r²SCAN predicts that Al4N3P (Pm) (+3% biaxial strain in the (001) plane, other dimensions held) has a strain-induced change in total energy of 24.75 meV per atom and a mean biaxial stress (tension positive) of 9.983 GPa. r²SCAN gives yavapaiite-type BaHfP2O8 (uniaxially strained by +1.5% along [001], zero transverse strain) (remark: without LO-TO splitting) a top zone-centre optical mode of 1191 cm^-1. Stillinger-Weber (force field) gives ordered HgS0.25Se0.25Te0.5 (P-42m) a volume of 30.0 Å³/atom. In the lab, SiO2 (P3221) shows a volume of 12.57 Å³/atom (diffraction). PET-MAD-S 1.6+D3(BJ) (machine-learned potential) gives SiO2 (I-4) a volume of 15.5 Å³/atom. BLYP predicts that Y4Te3S4 (C2/m) ([100], [010] shear strain component = +2.4%) has a computed bandgap energy of 1.47 eV. r²SCAN50 predicts that Zn3SeTe2 (P6_3mc) has a computed bandgap energy of 4.00 eV. MACE-MPA-0 (machine-learned potential) gives indium(III) antimonide-IV (Cmcm) (uniaxially strained by +2.4% along [001], zero transverse strain) (remark: doubtful: it relaxed to a cell whose proportions differ from the given one's by over 8%) a lowest zone-center optical phonon frequency (negative if imaginary) of 13.48 cm^-1. When unstrained Ga2S3 (Cc) is measured, the band gap is 3.2 eV. evGW@r²SCAN gives hexagonal gallium sesquisulfide (+2% biaxial strain parallel to (0001)) a computed lowest direct bandgap of 3.774 eV. r²SCAN predicts that Ca3SSe2 (Immm) has a static k value of 11.2. WC gives ZnSe (P63/mmc) (remark: doubtful: it includes the strain energy of another functional's geometry) an E − E_ZB of 272.5 meV per atom. GGA-PBEsol gives V3Si2Ge4 (C2) a polycrystalline longitudinal elastic wave velocity v_l of 7.010 km/s, a transverse elastic wave velocity in the polycrystal of 4.351 km/s and an elastic Debye temperature θ_D of 598.1 K. rSCAN gives ordered ZnS0.75Te0.25 (R3m) (uniaxially strained by -4.5% along [0001], zero transverse strain) a computed bandgap energy of 0.89 eV.